DFT results

MACE-MPA-0 (machine-learned potential) gives GaBSb2 [P-4m2] a formation energy per atom of 0.21 eV per atom.
hybrid DFT (HSE06) gives SrAg2SnS3Se [P1] (-1.5% uniaxial strain along [010]) a distance from Sr to its farthest first-shell neighbor of 3.453 Å and an avg. transverse strain εT of 0.525 %.
rVV10 predicts that C6H9N3S2 [P21] (remark: doubtful) has an average volume per atom of 11.5 Å³ per atom.
rVV10 gives AgH4C2N3O2 [P21/c] a theoretical band-gap energy of 2.10 eV.
PET-MAD-S 1.6 (machine-learned potential) gives Tl2Te5 [C2/m] (remark: without LO-TO splitting) a highest Γ-point phonon frequency of 144 cm-1.
DFT (PBEsol) gives LaNi4Al [Cmmm] an average volume per atom of 14.3 Å³ per atom.
rev-vdW-DF2 gives BiSF [P63mc] a polycrystalline shear wave velocity of 1.593 km s⁻¹ and a θD from the mean sound velocity of 191.2 K.
MACE-MPA-0 (machine-learned potential) gives CrFe3S6 [R-3] an average volume per atom of 15.4 Å³ per atom.
hybrid DFT (HSE06) predicts that Ga2B2NAs3 [Amm2] (remark: without LO-TO splitting) has a highest Γ-point phonon frequency of 705 cm-1.
DFT (LDA) predicts that Ga4AlN2As3 [R3m] (under 15 GPa) has a theoretical band-gap energy of 0.00 eV.
PET-OMat-S (machine-learned potential) gives dipalladium silicide [Fm-3m] (remark: without LO-TO splitting) a highest Γ-point phonon frequency of 307 cm-1.
DFT (r2SCAN) gives TiSiO4 [Cmmm] a formation energy per atom of -3.04 eV per atom.
SevenNet-l3i5 (machine-learned potential) gives Pd5CuP [P4/mmm] an average volume per atom of 15.0 Å³ per atom.
rVV10 gives C22H18O2 [P-1] (under 0.5 GPa) (remark: doubtful) a harmonic mean of the directional hole effective masses of 3.732 m_0.
rev-vdW-DF2 predicts that H2Ca2O3 [P-3m1] (under uniaxial strain of +1.6% in the [11-20] direction) has a me* of 0.52 m_0.
DFT (PBEsol) gives rutile SnO2 [P42/mnm] (+0.8% uniaxial strain along [110]) an average volume per atom of 12.2 Å³ per atom. Experimentally, unstrained SnO2 (P42/mnm) has a volume of 11.97 Å³/atom (diffraction).
MVS gives CuCo5 [Cmmm] a density of states N(E) averaged over approximately EF ± 0.2 eV of 0.847 states/eV per atom, a spin polarization near the Fermi level of -71.22 % and a largest local spin magnetic moment μ_spin of 1.981 Bohr magnetons.
CHGNet 0.3.0 (machine-learned potential) gives wurtzite cadmium(II) selenide [P63mc] an average volume per atom of 30.0 Å³ per atom. In the lab, it shows a volume of 28.05 Å³/atom (diffraction).
hybrid DFT (HSE06) predicts that Sr2Cu6Sn [C2/m] has a theoretical band-gap energy of 0.00 eV.
TASK gives MgPbZn2Se2S2 [Cm] a me* of 0.34 m_0.
r²SCAN+D4 predicts that silver aluminum diselenide [Ibam] has a harmonic mean of the directional hole effective masses of 1.116 m_0.
mBEEF gives NbCu3 [Fm-3m] an average volume per atom of 12.9 Å³ per atom.
hybrid DFT (HSE06) gives Pd2PtCd2O8 [C2/m] (lattice parameters set to Pd2PtZn2O8 values) a theoretical band-gap energy of 2.78 eV.
vdW-DF-cx gives In4AlPSb4 [R3m] a formation energy per atom of -0.06 eV per atom.
PET-OMat-S (machine-learned potential) predicts that Pd3InSn2 [P-6m2] (under 3 GPa) has an average volume per atom of 20.4 Å³ per atom.
hybrid DFT (HSE06) predicts that Au3In3S3Te2Se [Cm] (remark: doubtful: this method may have relaxed the cell to another structure than the given one) has a density of states N(E) averaged over approximately EF ± 0.4 eV of 0.175 states/eV per atom.
DFT (r2SCAN) predicts that Hg3Zn5S6Se2 [P3m1] (ε_biax = +1.6% in the (0001) plane, all other strains zero) has an average nearest-neighbor distance of 2.426 Å, a shortest bond length from Se to its first coordination sphere of 2.455 Å and a distance from Se to its farthest first-shell neighbor of 2.638 Å.
DFT (r2SCAN) gives SrTiH4 [R-3m] (under 2 GPa) a lowest Γ-point phonon frequency excluding acoustic modes (imaginary reported as negative) of 130.7 cm-1.
DFT (PBEsol) predicts that FeBi2O6 [Pnnm] has a net magnetic moment μ of 0.21 μB/atom.
rev-vdW-DF2 gives nickel thiophosphate [C2/m] (under uniaxial strain of +2% in the [100] direction) a net magnetic moment μ of 0.00 μB/atom.
SevenNet-l3i5 (machine-learned potential) predicts that Ca3Ag4In2 [C2/m] has a formation energy per atom of -0.37 eV per atom.
DFT (r2SCAN) gives Mn2Co3NiAu2N [Fmm2] (ε_biax = -2.25% in the (001) plane, all other strains zero) a net magnetic moment μ of 1.38 μB/atom.